crystal; symmetry; case; lab value; theory; remark; result
lead iodide (PbI₂); Cccm; -; -; derived from a search for surface states (r2SCAN+rVV10); may differ on a face or cut of like energy; semilocal E_g(surface)/E_g(bulk) 100 %
iridium trifluoride (IrF₃); Pm-3m; -; Ir2F6 (R-3c): formation enthalpy -1013 kJ/mol (0 K); HSE06; -; enthalpy of formation -1.33 eV atom⁻¹
MgCd2BeS4; I-4; (103) surface; -; r2SCAN; -; surface energy γ 0.68 J m-2
W2CoGa; P4/nmm; -; -; r2SCAN; -; volume per atom 14.5 Å3/atom
NbO2F; P3121; -; NbO2F (alloy, Pm-3m): band gap 3.29 eV (UV-vis diffuse reflectance); HSE06; -; theoretical electronic band gap 4.01 eV
MnIrBi4; P21212; (001) surface; -; r2SCAN+rVV10; -; work function Φ 4.36 eV
YSc2Ge6SbTe12; C2/m; (112) surface; -; r2SCAN+rVV10; perhaps lowered by a distortion; surface energy γ 0.51 J m-2
melilite-type Y₂Be₂SiO₇; -; -; -; PBEsol, at the ground state's structure; -; estimated energy separation from the Ce³⁺ 5d state to the conduction band minimum 0.76 eV
Rb2NaRuBr6; I4/m; -; -; r2SCAN+rVV10; -; "shear modulus G 7 GPa; Young's modulus of elasticity 20 GPa"
BaMg(PO4)F; P21/c; -; -; HSE06; -; theoretical smallest valence-to-conduction band separation at the same k-point 6.84 eV
(140)-oriented Ho₃Cu₃AlSi₂ surface; Amm2; -; -; r2SCAN; -; surface energy γ 1.52 J m-2
Mg₂Al₂Si₆C₇O₃; P-3m1; -; -; r2SCAN+rVV10; -; volume per atom 10.3 Å3/atom
t-sodium thioantimonate; -; -; -; r2SCAN; -; theoretical electronic band gap 2.43 eV
Co₂Si₅; P-3m1; -; -; r2SCAN; -; enthalpy of formation -0.31 eV atom⁻¹
Mg₄Cd₁₀SnTe₁₆; I-42m; interstitial Ag; -; r2SCAN+rVV10; -; "interstitial silver binding energy 0.32 eV; ΔV on adding one Ag atom 31.1 Å3; ΔM_tot of the cell on adding one Ag atom 1 Bohr magnetons"
BeGaSiN₃; Pna2₁; -; -; HSE06; -; theoretical electronic band gap 5.69 eV
Ca7Bi2SiO6; Cmcm; -; -; r2SCAN; -; "weighted surface energy of the Wulff shape 0.71 J m-2; area fraction of the dominant facet family in the Wulff shape 48 %; flatness of the crystal's equilibrium form 1.94; degree of elongation of the equilibrium particle shape 1.03; equilibrium morphology sphericity 0.82; nanoparticle formation energy (size 5 nm) -2.457 eV atom⁻¹"
HfTi₂O₆; C2/m; -; -; r2SCAN; -; "weighted surface energy of the Wulff shape 0.96 J m-2; area fraction of the dominant facet family in the Wulff shape 38 %; flatness of the crystal's equilibrium form 1.04; degree of elongation of the equilibrium particle shape 1.47; equilibrium morphology sphericity 0.88; nanoparticle formation energy (size 5 nm) -3.321 eV atom⁻¹"
AgSbTe2; P4/mmm; (110) surface; -; r2SCAN+rVV10; -; surface energy γ 0.39 J m-2
Pd₃Pt₃BeTe₂; P-62m; -; -; r2SCAN; -; enthalpy of formation -0.31 eV atom⁻¹
Mg₃Cu₄CdP₄; Pm; -; -; HSEsol; -; theoretical electronic band gap 0.13 eV
copper(I) vanadate (Cu₃VO₄); I-42m; -; -; r2SCAN+U+rVV10; -; magnetic moment per atom 0.00 μ_B/atom
Ca₆ZrO₈; Fm-3m; -; -; r2SCAN; -; "shear modulus G 73 GPa; Young's modulus of elasticity 180 GPa"
NiPb₃; Pnma; -; -; r2SCAN; -; "volumetric mass density 11.56 g/cm3; E_compound − E_competing phases 115 meV/atom; cohesive energy 3.16 eV atom⁻¹; D(E_F) 0.54 per eV per atom"
MgAl₂SiN₄; Pc; -; -; HSE06; -; enthalpy of formation -1.35 eV atom⁻¹
NiO2; Pnma; -; -; r2SCAN+rVV10; -; volume per atom 9.2 Å3/atom
Hg(NO₃)₂; Pa-3; -; -; HSE06; -; "theoretical smallest valence-to-conduction band separation at the same k-point 3.83 eV; theoretical E_g (with SOC) 3.80 eV"
Ag₃SiH₂I₃; P2₁/m; -; -; r2SCAN; -; magnetic moment per atom 0.00 μ_B/atom
pyrochroite Mn(OH)2; P-3m1; scheme: MBD-FI, parts: layers; -; HSE06+MBD-FI (on r2SCAN+U+rVV10's structures); -; HSE06+MBD-FI exfoliation energy 33.2 meV/Å²
TlTe₂; Pnnm; -; -; r2SCAN+rVV10; -; volume per atom 32.9 Å3/atom
WTc₂Si; P4/mmm; -; -; r2SCAN; -; "volumetric mass density 12.13 g/cm3; E_compound − E_competing phases 32 meV/atom; cohesive energy 6.58 eV atom⁻¹; D(E_F) 0.46 per eV per atom"
Na₃Pd₄Sc₃Te₁₄; R3m; -; -; r2SCAN+rVV10; -; enthalpy of formation -0.82 eV atom⁻¹